Simulation summary

[PBEsol] Ag2AuIn [P4/mmm] (remark: without LO-TO splitting): maximum zone-center phonon frequency (no LO-TO splitting) = 154 cm-1
[HSE06] cubic YMg3Pt4Sb4 [No. 215] (remark: doubtful: it includes the strain energy of another functional's geometry): formation energy from the elements = -0.97 eV atom⁻¹
[LDA] rhombohedral ZnIn4Sb4S [No. 160]: theoretical band-gap energy = 0.00 eV
[PBEsol] tetragonal NiZnSi [No. 131]: average DOS within approximately ±0.2 eV of the Fermi level = 0.485 states/eV per atom, Hill-averaged shear modulus G_H = 54.04 GPa, E_Hill = 143.7 GPa, elastic constant C11 = 251.7 GPa, elastic constant C12 = 38.53 GPa, elastic constant C13 = 111.9 GPa
[HSE06] orthorhombic CaAgCuSi2 [No. 22]: V/N = 17.8 Å^3/atom
[AM05] orthorhombic SrYAgS2Se [No. 63]: hole effective mass (harmonic mean over directions) = 0.537 m0
[HSE06+D3(BJ)] monoclinic Hf2VS2Se3Te [No. 8]: magnetization M = 0.16 μB per atom
[r2SCAN] rhombohedral Ag3SeF [No. 146]: conduction-band effective mass = 0.51 m0
[r2SCAN] cubic MgNbCu4 [No. 216], lattice fixed to that of MgZrCu4: average DOS within approximately ±0.2 eV of the Fermi level = 0.779 states/eV per atom, direction-averaged Drude plasma frequency = 3.292 eV, product of resistivity and electron mean free path, averaged over directions = 14.01 10⁻¹⁶ Ω m²
[r2SCAN] cubic Nb3AlC [No. 221]: lowest zone-centre optic mode frequency (negative when imaginary) = 155.7 cm-1
[LDA] FeGe2 [I4/mcm], -0.8% uniaxial strain along [001]: magnetization M = 0.36 μB per atom
[DSH] trigonal CsCaLaI6 [No. 149]: theoretical minimum vertical band gap = 6.152 eV
[r2SCAN] orthorhombic InAlBP3 [No. 31] (remark: without LO-TO splitting): maximum zone-center phonon frequency (no LO-TO splitting) = 673 cm-1
[PET-MAD-S 1.6 (machine-learned potential)] K2ZnSnBi2 [P3m1] (remark: doubtful: the cell is unstable against strain in DFT): elastic constant C44 = 1.73 GPa, Poisson's ratio from the Hill-averaged bulk and shear moduli = 0.349
[r2SCAN] tetragonal Ca3AlN3 [No. 123]: formation energy from the elements = -0.94 eV atom⁻¹
[HISS] BaIn2 [Fd-3m]: theoretical band-gap energy = 0.00 eV
[r²SCAN+D3(BJ)] NaRhF6 [R-3]: average DOS within approximately ±0.2 eV of the Fermi level = 0.683 states/eV per atom, spin polarisation near the Fermi level = -100 %, largest on-site spin moment = 1.097 μB
[PBEsol] trigonal Sr2GeSe3 [No. 164]: elastic constant C33 = 81.49 GPa, elastic constant C44 = 43.84 GPa, Poisson's ratio from the Hill-averaged bulk and shear moduli = 0.249, v_L (polycrystal) = 4.320 km s⁻¹, polycrystalline shear wave velocity = 2.496 km s⁻¹, Debye temperature derived from elastic moduli = 274.4 K
[HSE06] orthorhombic HfTa2WC4 [No. 25]: average DOS within approximately ±0.2 eV of the Fermi level = 0.257 states/eV per atom
[r2SCAN] tetragonal Ta2NbGe2 [No. 127]: V/N = 16.6 Å^3/atom
[r2SCAN] cubic TaRuAs [No. 216]: V/N = 17.5 Å^3/atom
[PBEsol] orthorhombic TaTiSi2 [No. 31]: resistivity ρ at 300 K = 30.3 micro-ohm cm
[r²SCAN50] zinc-blende magnesium telluride: theoretical minimum vertical band gap = 5.525 eV [observed: band gap = 3.6 eV]
[r2SCAN] B3 beryllium telluride, [110], [001] shear strain component = +2.25% (remark: without LO-TO splitting): maximum zone-center phonon frequency (no LO-TO splitting) = 464 cm-1 [observed: BeTe (F-43m): highest zone-centre phonon = 461 cm⁻¹ (film, Raman scattering)]